crystal, symmetry, system, method, volume [Å^3/atom], expt.
Si, #206, +1.2% uniaxial strain along [001], modified Tersoff (force field), 18.1, unstrained Si (Ia-3): volume 18.26 Å³/atom (diffraction)
MgTe, #164, -, DFT-LDA, 30.8, MgTe (P63mc): volume 32.42 Å³/atom (diffraction)
Y₃GeN, #221, -, r2SCAN meta-GGA, 20.9, -
KV₂S₂O, #123, +0.8% biaxial strain in the (001) plane, HSE06 hybrid DFT, 18.6, -
TiIrGa, #194, -, DFT-LDA, 14.2, -
Be₄FeGe, #216, -, DFT (PBEsol), 8.8, -
In3GaGe4O14, R-3m, -, r2SCAN meta-GGA, 10.3, -
Mg₂Zn₃S₂Se₃, #44, +2% biaxial strain in the (010) plane, HSE06 hybrid DFT, 23.6, -